When BaO18Pb2V6 (space group C2) is calculated with DFT-r2SCAN, the volume per atom is 15.1 Å3/atom. When HfMoGe (space group Pnma) (+1.5% biaxial strain in the (100) plane) is calculated with DFT-PBEsol, the volume per atom is 17.0 Å3/atom. We ran LAK on Hf3RuZn2 (space group P4/mmm) (remark: doubtful: the cell isn't fully relaxed) and found that its volume per atom is 18.1 Å3/atom. When CdK2S4Si (space group I-42m) is calculated with DFT-HSE06, the volume per atom is 24.7 Å3/atom. We ran PET-OMAD-S (machine-learned potential) on Cl4RbSTa (space group C2) (+2% (010) biaxial strain) and found that its volume per atom is 28.0 Å3/atom. When zinc-blende GaN (space group F-43m) (-1.2% biaxial strain in the (110) plane) is calculated with PET-OMAD-S (machine-learned potential), the volume per atom is 11.2 Å3/atom. Measurements on unstrained GaN (P63mc) find a volume of 11.52 Å³/atom (diffraction). When CaHg2Mg2 (space group I4/mmm) is calculated with DFT-HSE06, the volume per atom is 25.3 Å3/atom. We ran DFT-r2SCAN on Al9Ni2Sr (space group P6/mmm) and found that its volume per atom is 17.5 Å3/atom.